With PBE+SOC, we obtain for TaPbSe2 [P-6m2] a theoretical band gap of 0.00 eV. In experiments on it, the band gap is 0 eV (a metal, no gap).
With PBE+D3, we obtain for magnesium sulphide (MgS) [P6_3mc, No. 186] (-1.2% biaxial strain in the (0001) plane) an energy relative to the unstrained cell of 2.117 meV/atom and a mean in-plane stress, positive in tension of -1.237 GPa.
With GGA-PBEsol, we obtain for AuInGa4Se8 [F-43m] a volume of 22.9 Å³/atom.
Calculations on KFeV2O7 [P2/c] with PBE+U yield a volume of 12.9 Å³/atom.
Calculations on LaInSb [I4_1md, No. 109] (at 1.5 GPa) with GGA-PBE yield a change in volume of -3.080 %.
With r2SCAN meta-GGA, we obtain for Fe2PtNi [Pmm2, No. 25] (remark: doubtful: it includes the strain energy of another functional's geometry) an energy of formation of -0.22 eV/atom.
Calculations on CuInI4 [P2/m, No. 10] with PBE+D3(BJ) yield an energy of formation of -0.60 eV/atom.
With SCAN, we obtain for Pb2HfTiO6 [Fm-3m] a theoretical band gap of 2.84 eV.
Calculations on IrPtSi2 [Pmc2_1, No. 26] (+3.6% shear strain between [010] and [100]) with GGA-PBEsol yield a mean distance to the nearest neighbour of 2.396 Å, a shortest distance from Si to its first shell of neighbours of 2.382 Å and a longest distance from Si to its first shell of neighbours of 2.876 Å.
Calculations on YScAlN3 [C2/m, No. 12] with PW91 yield a hole mass (harmonic mean over directions) of 0.393 m_e.
Calculations on W4STe7 [P3m1, No. 156] with rev-vdW-DF2 yield a volume of 24.4 Å³/atom.
With PET-OMAD-S (machine-learned potential), we obtain for Si3C2Ge [P3m1] a volume of 13.0 Å³/atom.
Calculations on Al2PAs [R3m, No. 160] (+2.4% biaxial strain in the (0001) plane, other dimensions held) with GGA-PBEsol yield a lowest optical phonon at the zone centre (negative if imaginary) of 89.64 cm⁻¹ and a mean electronic relative permittivity of 9.104.
With GGA-PBE, we obtain for Mg2SSe [P4/mmm] (-1.5% uniaxial strain along [110]) a lowest optical phonon at the zone centre (negative if imaginary) of 97.78 cm⁻¹.
Calculations on PtPb4 [Ccce] with PET-MAD-S 1.6 (machine-learned potential) yield a shear modulus (Hill average) of 13.37 GPa, a Young's modulus (Hill average) of 36.01 GPa, a Poisson's ratio (Hill average) of 0.347, a longitudinal speed of sound in a polycrystal of 2.172 km/s, a transverse speed of sound in a polycrystal of 1.052 km/s and an elastic Debye temperature of 115.7 K.
With rev-vdW-DF2, we obtain for Sn3GeO4 [Cm] (at 8 GPa) a change in volume of -14.73 %.
With DFT-LDA, we obtain for potassium aluminum tetrafluoride (KAlF4) [I-4m2, No. 119] a mean electron mass of 0.58 m_e.
Calculations on CuAu-ordered Ga2SbAs [P-4m2, No. 115] with r2SCAN meta-GGA (remark: without LO-TO splitting) yield a top optical phonon of 245 cm-1.
With GGA-PBE, we obtain for silicon dioxide (SiO2) [Pna2_1, No. 33] (remark: doubtful) a hole mass (harmonic mean over directions) of 2.304 m_e.
With GGA-PBE, we obtain for HfWMo2N4 [C2/m, No. 12] (+3% biaxial strain in the (001) plane) a density of states within about 0.2 eV of the Fermi level of 0.399 states/eV per atom, an energy relative to the unstrained cell of 39.04 meV/atom and a mean in-plane stress, positive in tension of 18.88 GPa.
With CHGNet 0.3.0+D3(BJ) (machine-learned potential), we obtain for lambda-manganese(IV) oxide (-0.75% biaxial strain in the (001) plane) a volume of 11.4 Å³/atom. As measured, unstrained MnO2 (P42/mnm) has a volume of 9.25 Å³/atom (diffraction).
Calculations on BaSrZr2S6 [P-6m2] with GGA-PBE yield an energy of formation of -1.72 eV/atom.
With DFT-LDA, we obtain for B2 ruthenium monoaluminide [Pm-3m, No. 221] a density of states within about 0.2 eV of the Fermi level of 0.757 states/eV per atom and a mean Fermi velocity of 5.804 10⁵ m/s.
With GGA-PBE, we obtain for zirconium monosilicide (ZrSi) [Cmmm, No. 65] a lowest optical phonon at the zone centre (negative if imaginary) of 104.8 cm⁻¹.
Calculations on a sheet of Ta2PdS6 (+1.5% biaxial strain in its plane) with WC yield a density of states within about 0.2 eV of the Fermi level of 0.144 states/eV per atom.
Calculations on InGaSe3 [P6_3/mmc, No. 194] with GGA-PBE (remark: doubtful: it includes the strain energy of another functional's geometry) yield an energy of formation of -0.37 eV/atom.
Calculations on HfZr2N3 [C2/m, No. 12] (Immm order) with DFT-LDA yield a density of states within about 0.4 eV of the Fermi level of 0.313 states/eV per atom.
Calculations on Ga2Al3As5 [I-4m2] (at 6 GPa) with PW91 (remark: doubtful) yield a mean electron mass of 0.34 m_e.
With PBE+D3, we obtain for In2SeS [P-6m2, No. 187] (+2% biaxial strain in the (0001) plane) a theoretical smallest direct gap of 0.174 eV.
With GGA-PBEsol, we obtain for Cu2Mn2AsBi [P4mm, No. 99] a density of 8.882 g/cm³, a mean distance to the nearest neighbour of 2.589 Å, a lattice constant a of 3.942 Å, a lattice constant c of 6.267 Å and a mean distance from the Bi site to its 9 nearest neighbours of 2.765 Å.
With PET-OMat-S (machine-learned potential), we obtain for L12 LaPb3 a shear modulus (Hill average) of 17.78 GPa, a Young's modulus (Hill average) of 47.05 GPa, an elastic constant C11 of 64.54 GPa, an elastic constant C12 of 34.15 GPa, an elastic constant C44 of 19.76 GPa and a Poisson's ratio (Hill average) of 0.323.
With MACE-MPA-0 (machine-learned potential), we obtain for La2YAlO6 [Amm2, No. 38] a shear modulus (Hill average) of 59.50 GPa and a Young's modulus (Hill average) of 154.8 GPa.